First-principles data

PBE run on tetragonal PrIr₄B₄ (P4₂/n, tetragonal) finished: volume = 13.2 Å³/atom
optB86b-vdW run on triclinic (H₃O)Cl·H₂O (P1, triclinic) finished: volume = 10.7 Å³/atom; vs observed: H5ClO2 (P21/c): volume 9.90 Å³/atom (diffraction)
r2SCAN run on KCdAs (P4/nmm) finished: volume = 27.6 Å³/atom
r2SCAN run on LiTiON (Imma) finished: volume = 9.2 Å³/atom
HSEsol run on Cu2HgHfTe4 (P31) finished: volume = 28.8 Å³/atom
r2SCAN run on LaTh2O4N (Imm2) finished: volume = 17.0 Å³/atom
r2SCAN run on triclinic PmMg₉Zn₆Bi₁₁ (P1, triclinic) finished: volume = 29.8 Å³/atom
r2SCAN run on BaCoRuH6 (Cc) finished: volume = 10.9 Å³/atom
r2SCAN run on Cu2Mn3O8 (C2/m) finished: volume = 11.0 Å³/atom; vs observed: volume 10.04 Å³/atom (diffraction)
r2SCAN run on orthorhombic LiScFe₂Ge₂ (Pmn2₁, orthorhombic) finished: volume = 16.0 Å³/atom
r2SCAN+rVV10 run on orthorhombic Tl₂PbHgSe₄ (I222, orthorhombic) finished: volume = 26.4 Å³/atom
r2SCAN run on orthorhombic InIrS (Pmn2₁, orthorhombic) finished: volume = 18.5 Å³/atom